Computed values

Calculations on MgAg2Cd2 (C2/m) with DFT-r2SCAN yield a volume of 18.9 Å³/atom. With r2SCAN+U, we obtain for LiMgBO3 (P-6) a volume of 9.4 Å³/atom. Calculations on Y8O (P-3m1) (non-spin-polarized) with DFT-r2SCAN yield a volume of 29.2 Å³/atom. With r2SCAN+rVV10, we obtain for HgBi2 (P-3m1) a volume of 32.2 Å³/atom. With r2SCAN+rVV10, we obtain for Cd(SH)Br (P63mc) a volume of 21.6 Å³/atom. With DFT-HSE06, we obtain for BaSn2O5 (Pnma) a volume of 14.9 Å³/atom. Calculations on double perovskite La2ZnRhO6 with DFT-r2SCAN yield a volume of 12.5 Å³/atom. Experimentally, it has a volume of 12.50 Å³/atom (diffraction). Calculations on LaPt2Si2 (P4/nmm) with DFT-r2SCAN yield a volume of 18.3 Å³/atom. With DFT-HSE06, we obtain for perovskite PrScO3 a volume of 13.1 Å³/atom. In experiments on it, the volume is 13.01 Å³/atom (298 K, diffraction). Calculations on Zn5Al7 (P-3m1) with DFT-r2SCAN yield a volume of 15.3 Å³/atom. Calculations on Y7TaSi8O28 (P1) with DFT-r2SCAN yield a volume of 12.7 Å³/atom. With DFT-HSE06, we obtain for CuGeAsS (Cc) a volume of 20.3 Å³/atom. With DFT-r2SCAN, we obtain for Nd3IO7 (Cmc2_1) (non-spin-polarized) a volume of 15.3 Å³/atom. Calculations on Ti3Nb2Mo (P2_1/m) with DFT-r2SCAN yield a volume of 17.0 Å³/atom. With r2SCANh, we obtain for Zn8ScIn8Al7O32 (Fmm2) a volume of 11.6 Å³/atom. With DFT-r2SCAN, we obtain for Sr2Ni12As7 (P-6) a volume of 14.1 Å³/atom. With r2SCAN+U+rVV10, we obtain for CuGeO3 (P-1) a volume of 9.8 Å³/atom. When CuGeO3 (Pmma) is measured, the volume is 11.98 Å³/atom (diffraction). Calculations on La4N3 (R-3m) with rev-vdW-DF2 yield a volume of 21.6 Å³/atom. With DFT-r2SCAN, we obtain for Sc3Te (Cmcm) a volume of 23.7 Å³/atom. Calculations on ScTa3N6 (P21/m) with DFT-r2SCAN yield a volume of 10.9 Å³/atom. Calculations on Ba3AlSb3 (Cmce) with DFT-r2SCAN yield a volume of 39.2 Å³/atom. With r2SCAN+U, we obtain for Ca10AlTi8TaSi10O50 (P-1) a volume of 11.5 Å³/atom. With DFT-HSE06, we obtain for clinoenstatite-type MgGeO3 a volume of 10.9 Å³/atom. In experiments on it, the volume is 10.88 Å³/atom (293 K, diffraction). Calculations on ScB12 (Fm-3m) with r2SCAN+rVV10 yield a volume of 7.8 Å³/atom. In the lab, it shows a volume of 7.80 Å³/atom (diffraction).